cubic mercuric telluride [F-43m]
functional: r2SCAN
volume: 35.5 Å³/atom
observed: volume 33.70 Å³/atom (diffraction)

monoclinic SnGe4STe4 [Cm], neutral V(Ge) (site 1 of 4), 30-atom cell, from the pure elements
functional: r2SCAN
defect formation energy: 0.53 eV